Computed values

At the GW (G0W0@PBEsol) level, cristobalite-type BPO4 in No. 82 shows a calculated band gap of 10.61 eV.

According to HSE06, Ga2AlBN4 in Cm (at 3 GPa) has a calculated band gap of 3.06 eV.

According to PBE, LiTl2Bi3Se6 in No. 12 ((010)-plane biaxial strain: +1.5%) has a calculated band gap of 0.44 eV.

In experiments on unstrained Mn3Ga (tetragonal DO22, I4/mmm), the band gap is 0 eV (a metal, no gap). According to PBEsol, D022 Mn3Ga in No. 139 (uniaxially strained by +3% along [100]) has a calculated band gap of 0.00 eV.

According to PBE, Sn3O in No. 167 has a calculated band gap of 0.00 eV.

When Ba2BiTaO6 (R-3) is measured, the band gap is 3.2 eV (film, 40 nm, optical absorption). According to PBEsol, Ba2BiTaO6 in No. 148 (uniaxially strained by -1% along [0001]) has a calculated band gap of 2.42 eV.

At the r2SCAN+D3(BJ) level, ordered In0.2Ga0.4Al0.4As in No. 8 ((001)-plane biaxial strain: -1%) shows a calculated band gap of 1.33 eV.

According to PBE0@PBE, cubic SrZrO3 has a calculated band gap of 5.91 eV.

At the GLLB-SC level, an isolated sheet of Ge2PBr (strained +1% along both in-plane axes) shows a calculated band gap of 1.82 eV.

According to PBEsol, InLi2F3 in No. 71 (at 4.5 GPa) has a calculated band gap of 0.00 eV.

According to AM05, ordered W0.5Mo0.5Te2 in No. 12 has a calculated band gap of 0.75 eV.

In the lab, CuCl (F-43m) shows a band gap of 3.4 eV (0 K). At the HSE06+D3(BJ) level, zincblende CuCl shows a calculated band gap of 2.34 eV.